Hf₃Ta₅Si₈ (Pm, #6) | GGA-PBE | D(E) averaged from about 0.4 eV below to about 0.4 eV above EF: 0.478 states/eV per atom
Ge6O (P-31c) | GGA-PBEsol | D(E) averaged from about 0.4 eV below to about 0.4 eV above EF: 0.418 states/eV per atom
MgCo₆Ge₆ (P6/mmm, #191), -3% biaxial strain in the (0001) plane | GGA-PBEsol | D(E) averaged from about 0.4 eV below to about 0.4 eV above EF: 0.584 states/eV per atom | mean in-plane stress σ∥ (positive = tensile): -12.48 GPa
TiTaSi₄ (Pmma, #51) | DFT-LDA | D(E) averaged from about 0.4 eV below to about 0.4 eV above EF: 0.365 states/eV per atom
ordered WGe₀.₈Si₁.₂ (Cm, #8), +2% biaxial strain in the (001) plane | r²SCAN | D(E) averaged from about 0.4 eV below to about 0.4 eV above EF: 0.147 states/eV per atom
MoTiS₄ (P-3m1, #164), +3% biaxial strain in the (0001) plane, other dimensions held | PBE+D3(BJ) (remark: doubtful: the average over energy may be far from the value at the Fermi level itself, and can even change the other way) | D(E) averaged from about 0.4 eV below to about 0.4 eV above EF: 0.236 states/eV per atom
Ca₂Ni₆P₅ (I4/mmm, #139), +3% uniaxial strain along [001] | GGA-PBEsol | D(E) averaged from about 0.4 eV below to about 0.4 eV above EF: 0.576 states/eV per atom | total energy per atom referenced to zero strain: 6.682 meV atom⁻¹ | uniaxial normal stress (compression negative): 5.257 GPa
TaWAl10 (P312), +1.2% uniaxial strain along [11-20] | GGA-PBE (remark: doubtful) | D(E) averaged from about 0.4 eV below to about 0.4 eV above EF: 0.299 states/eV per atom
Sr₃ZrRuO₇ (I4mm, #107), at 4 GPa | r2SCAN+D3(BJ) | D(E) averaged from about 0.4 eV below to about 0.4 eV above EF: 0.168 states/eV per atom | degree of spin polarisation around EF: -85.58 % | max. atomic spin moment ms: 1.134 μ_B
D03 Fe₃Ga (Fm-3m, #225), spins ferromagnetic | LDA (VWN) | D(E) averaged from about 0.4 eV below to about 0.4 eV above EF: 1.020 states/eV per atom | degree of spin polarisation around EF: -19.50 % | max. atomic spin moment ms: 2.346 μ_B; vs measured: Fe3Ga (Fm-3m): ordered moment = 2.5 μB (for Fe)
Hf₂TiNb₃N₆ (P3m1, #156), +3% uniaxial strain along [11-20], other dimensions held | DFT-LDA | D(E) averaged from about 0.4 eV below to about 0.4 eV above EF: 0.415 states/eV per atom | total energy per atom referenced to zero strain: 14.14 meV atom⁻¹ | uniaxial normal stress (compression negative): 14.30 GPa
TiMo₃Fe₈ (P3m1, #156) | r²SCAN | D(E) averaged from about 0.4 eV below to about 0.4 eV above EF: 1.333 states/eV per atom
Ta₂NbN₃ (P-62m, #189) | r²SCAN | D(E) averaged from about 0.4 eV below to about 0.4 eV above EF: 0.097 states/eV per atom
FeNi2O4 (Fd-3m) | revPBE (remark: doubtful) | D(E) averaged from about 0.4 eV below to about 0.4 eV above EF: 0.756 states/eV per atom
Zr₅Sn₃ (P6₃/mcm, #193) | BLYP | D(E) averaged from about 0.4 eV below to about 0.4 eV above EF: 0.736 states/eV per atom
ordered ZrGe₀.₅Si₁.₅ (C2/m, #12) | GGA-PBE | D(E) averaged from about 0.4 eV below to about 0.4 eV above EF: 0.265 states/eV per atom
NiCo2Se4 (Fd-3m) | GGA-PBEsol | D(E) averaged from about 0.4 eV below to about 0.4 eV above EF: 0.498 states/eV per atom
LiTiWO₅ (Amm2, #38), -0.75% uniaxial strain along [001] | GGA-PBE (remark: doubtful) | D(E) averaged from about 0.4 eV below to about 0.4 eV above EF: 0.300 states/eV per atom
skutterudite CoP₃, +0.75% biaxial strain in the (111) plane | DFT-LDA (remark: doubtful) | D(E) averaged from about 0.4 eV below to about 0.4 eV above EF: 0.058 states/eV per atom
MoAs (P63/mmc) | WC | D(E) averaged from about 0.4 eV below to about 0.4 eV above EF: 0.514 states/eV per atom
Hf₅ZrN₆ (P-6m2, #187), at 4 GPa | GGA-PBEsol | D(E) averaged from about 0.4 eV below to about 0.4 eV above EF: 0.241 states/eV per atom
GaSiGe₂ (P2, #3) | MS2 (remark: doubtful) | D(E) averaged from about 0.4 eV below to about 0.4 eV above EF: 0.323 states/eV per atom
Zr₂Nb₄C₃N₃ (P3m1, #156), +2.4% biaxial strain in the (10-10) plane, other dimensions held | GGA-PBE | D(E) averaged from about 0.4 eV below to about 0.4 eV above EF: 0.328 states/eV per atom | total energy per atom referenced to zero strain: 25.40 meV atom⁻¹ | mean in-plane stress σ∥ (positive = tensile): 14.45 GPa
MoVW₂Se₈ (P2/m, #10) | GGA-PBE | D(E) averaged from about 0.4 eV below to about 0.4 eV above EF: 0.451 states/eV per atom
VW (Cmmm, #65) | GGA-PBE | D(E) averaged from about 0.4 eV below to about 0.4 eV above EF: 0.841 states/eV per atom
GeRuSe4 (Cmmm) | GGA-PBE | D(E) averaged from about 0.4 eV below to about 0.4 eV above EF: 0.850 states/eV per atom
α-RhBi₂, -1.5% biaxial strain in the (001) plane | r²SCAN | D(E) averaged from about 0.4 eV below to about 0.4 eV above EF: 0.310 states/eV per atom | total energy per atom referenced to zero strain: 6.777 meV atom⁻¹ | mean in-plane stress σ∥ (positive = tensile): -2.918 GPa
VNb2N3 (P-3m1), on the lattice of TiNb2N3 | GGA-PBE | D(E) averaged from about 0.4 eV below to about 0.4 eV above EF: 0.693 states/eV per atom | degree of spin polarisation around EF: 17.68 % | max. atomic spin moment ms: 0.574 μ_B
Co2Si-type Ni₂Ge, -1% biaxial strain in the (100) plane | PBEsol+SOC | D(E) averaged from about 0.4 eV below to about 0.4 eV above EF: 0.472 states/eV per atom
W4AlC3 (P63/mmc) | GGA-PBE | D(E) averaged from about 0.4 eV below to about 0.4 eV above EF: 0.559 states/eV per atom
V₆CN₅ (P2/m, #10) | GGA-PBEsol | D(E) averaged from about 0.4 eV below to about 0.4 eV above EF: 0.757 states/eV per atom
Chevrel phase Mo₆LiS₈ | DFT-LDA (remark: doubtful) | D(E) averaged from about 0.4 eV below to about 0.4 eV above EF: 0.476 states/eV per atom